Calculated properties

We ran MACE-MPA-0 (machine-learned potential) on a neutral missing Zr atom (VZr) in Ni2Zn3Zr (space group P6/mmm) (pure-element reservoirs, 36-atom supercell) and found that its ΔEf is 3.5 eV. We ran GGA-PBEsol on a neutral missing N atom (VN) in BGaNP (space group Pmc21) (pure-element reservoirs, 32-atom supercell) and found that its ΔEf is 2.7 eV. We ran rVV10 on Ta substituting for Nb in 3R-NbSe2 (space group R3m) (8.33% Ta) (remark: doubtful: the cells may differ in a second way, such as a distortion that only some of them made, so their differences needn't come from the stated change) and found that its electronic density of states near the Fermi level (within about 0.4 eV) is 0.711 states/eV per atom. When a neutral missing Ga atom (VGa) (site 1 of 3) in Ga3PdSc4 (space group Pmm2) (pure-element reservoirs, 32-atom supercell) is calculated with r²SCAN, the ΔEf is 2.1 eV. When a substitutional In impurity at the Si site (InSi) in B20 nickel monosilicide (space group P213) (sublattice concentration 1/16) is calculated with r2SCAN-L (remark: doubtful: the average over energy may be far from the value at the Fermi level itself, and can even change the other way), the electronic density of states near the Fermi level (within about 0.4 eV) is 0.343 states/eV per atom. When the Cl3HgTl(001) surface (space group Pnma) (13.9 Å thick film) is calculated with HISS, the calculated energy gap is 4.3 eV. Measurements on bulk Cl3HgTl (Pnma) find a band gap of 2.74 eV (single crystal, 292 K, optical absorption edge). When a neutral missing Ca atom (VCa) (site 2 of 2) in AgCa2IO6 (space group R3) (30-atom supercell) is calculated with vdW-DF-cx, the calculated width of the largest electronic gap close to EF is 1.675 eV and the calculated energy of the lowest unoccupied state relative to the highest occupied state is 0.000 eV. We ran r2SCAN+SOC on the (101) surface of La5Ga4Al (space group P4/mmm) (7.3 Å film) and found that its electronic density of states near the Fermi level (within about 0.2 eV) is 0.775 states/eV per atom. When the dirubidium chromium tetrachloride(100) surface (space group I4/mmm) (5.0 Å thick film) is calculated with SevenNet-0 (machine-learned potential), the surface energy γ is 0.1 J m-2. We ran r²SCAN on C substituting for N (next to 2 Nb and 3 Ta) in TaNbN2 (space group P321) (1 in 18) and found that its substitution energy is 1.5 eV. When a (110) slab of Al5Cu2Ni2Ru (thickness: approx. 8 Å, indexing: ordered cell, substitution: Ti for outermost Al) is calculated with HSE12s, the electronic density of states near the Fermi level (within about 0.2 eV) is 0.367 states/eV per atom. We ran r2SCAN-L on Co2HfZnZr (space group Imm2) (remark: doubtful: it includes the strain energy of another functional's geometry) and found that its mixing energy relative to Hf2Co2Zn and Zr2Co2Zn in the Immm structure is 1.942 meV atom⁻¹. When Ge4NiPt2 (space group R-3m) is calculated with r²SCAN, the length of lattice vector a is 3.920 Å, the cell length c is 26.18 Å, the calculated density is 10.57 g/cc, the mean nearest-neighbour distance is 2.484 Å and the shortest interatomic contact is 2.476 Å. We ran HSE on a neutral Cl vacancy in RbScGeCl6 (space group P312) (27-atom cell) (remark: doubtful) and found that its calculated width of the largest electronic gap close to EF is 1.959 eV. We ran GGA-PBEsol on the HInK(11-20) surface (space group R-3m) (7.6 Å thick film) and found that its surface energy γ is 0.4 J m-2. When a neutral La-on-In antisite (LaIn) in AuInLaSr (space group F-43m) (pure-element reservoirs, 32-atom supercell) is calculated with PET-OMAD-S (machine-learned potential), the ΔEf is 1.4 eV.